DFT results

Crystal & Symmetry & Case & Functional & Result & experiment \\
\hline
AuHf$_{2}$Re & Fm-3m & - & r2SCAN+rVV10 & cell volume per atom 18.1 Å3/atom & - \\
K2TeCl6 & P21/c & - & HSE06 & calculated minimum direct energy gap 3.63 eV & - \\
Si: silicon with 1 B and 1 Sb added, and 4 Si removed, structure c60b60 & - & - & PBEsol & total energy change from the initial state -1.36 eV & - \\
ZrOI2 & R3m & - & r2SCAN+rVV10 & ΔE$_{f}$ -1.91 eV/atom & - \\
Cr3Si-type HgTi$_{3}$ & - & - & r2SCAN+rVV10 & net spin moment 0.00 μB per atom & - \\
BNaO$_{4}$Si & I-4 & neutral Si-site vacancy (V$_\text{Si}$) & PBEsol & change in net spin moment caused by a single vacancy 0.00 μ_B & - \\
monazite-type bismuth phosphate & P2$_{1}$/c & - & G0W0 with spin-orbit coupling & calculated band gap 5.33 eV & band gap = 4.49 eV (powder, diffuse reflectance) \\
tetragonal sodium thioantimonate & P-42$_{1}$c & ion: Na, by: vacancy & the learned potential PET-MAD (on structures that it relaxed and DFT didn't) & Na vacancy migration barrier from a machine-learned potential 0.00 eV; MLIP migration energy for three-dimensional vacancy-mediated Na diffusion 0.14 eV & - \\
AlB2-type PuB2 & P6/mmm & (10-11) surface & PBE & surface energy 1.75 J/m2 & - \\
HLaNiSn & Pnma & - & r2SCAN+rVV10 & calculated band gap 0.00 eV & - \\
NiY2BaO5 & P4/mbm & - & TASK & calculated offset of the lowest direct gap above the band gap from the TASK meta-GGA 0.05 eV & - \\
SbTeTh & P4/nmm & - & r2SCAN+rVV10 & cell volume per atom 29.8 Å3/atom & - \\
Ge$_{2}$PbRh$_{3}$ & P2$_{1}$/c & - & r2SCAN & D$_{calc}$ 10.88 g/cm3; formation energy ΔE$_{cp}$ relative to the most competing phases 9 meV/atom; crystal binding energy relative to isolated atoms 4.93 eV/atom; DOS at the Fermi level 0.32 per eV per atom & - \\
F$_{2}$S$_{2}$Zn$_{3}$ & I-4m2 & - & r2SCAN & D$_{calc}$ 4.19 g/cm3; formation energy ΔE$_{cp}$ relative to the most competing phases 37 meV/atom; crystal binding energy relative to isolated atoms 3.36 eV/atom & - \\
F$_{7}$InPb & P2$_{1}$ & - & r2SCAN+rVV10 & cell volume per atom 13.6 Å3/atom & - \\
Nb-doped MoS$_{2}$ (10^20.67 cm⁻³) grown at 1100 °C with an anion share of 0.85 & - & - & HSE06 defect energies with mass action & log₁₀(p/cm⁻³) 20.67; supersaturation expressed as a chemical potential difference -0.00282 eV & - \\
Li$_{2}$MgO$_{2}$ & P-3m1 & - & HSE06 & calculated band gap 6.82 eV & - \\
BeI$_{4}$Sn & Cm & - & r2SCAN with spin-orbit coupling & valley splitting Δ$_{v}$ of the valence band edge at the r²SCAN level 0.000 meV & - \\
Al$_{6}$Cu$_{4}$HScSi$_{2}$ & Imm2 & - & r2SCAN & cell volume per atom 13.6 Å3/atom & - \\
titanium phosphide(10-10) surface & P6$_{3}$/mmc & - & learned potential, on a structure that it relaxed and DFT didn't & MLIP adsorption energy E$_{ads}$ of H at the MLIP-relaxed geometry -0.35 eV; OH adsorption energy from relaxation with a machine-learned potential -1.31 eV; ΔE$_{ads}$(H) − ΔE$_{ads}$(OH) (MLIP energies, MLIP-relaxed geometry) 0.96 eV & - \\
boron monoselenide & R-3m & - & r2SCAN+rVV10 & ΔE$_{f}$ -0.23 eV/atom & - \\
Ge$_{2}$La$_{2}$RhRu & P-4m2 & - & r2SCAN & net spin moment 0.00 μB per atom & - \\
Zn-doped GaP (10^17.24 cm⁻³) grown at 650 °C with an anion share of 0.5 & - & - & r2SCAN & log₁₀(p/cm⁻³) 17.20; supersaturation expressed as a chemical potential difference -0.907 eV & - \\
F$_{7}$LaPbSn & Cm & - & r2SCAN & D$_{calc}$ 6.30 g/cm3; formation energy ΔE$_{cp}$ relative to the most competing phases 47 meV/atom & - \\